At the r²SCAN level, Co1 Ge1 Ta1 (space group P$\bar{4}$3m, cubic) shows a volume per atom of 16.0 A^3/atom.
According to MACE-MPA-0 (machine-learned potential), C2 Hf7 N2 Nb1 (space group Pmm2, orthorhombic) has a volume per atom of 15.7 A^3/atom.
According to rigid-ion Morse (force field), GeO2 (space group C2/m) has a volume per atom of 24.0 A^3/atom. When GeO2 (P42/mnm) is measured, the volume is 9.21 Å³/atom (diffraction).
At the GGA-PBEsol level, ditantalum boride (Ta$_2$B) (space group I4/mcm, tetragonal) (uniaxial strain ε = +1.5% along [100]) shows a volume per atom of 13.5 A^3/atom. As measured, unstrained Ta2B (I4/mcm) has a volume of 13.56 Å³/atom (diffraction).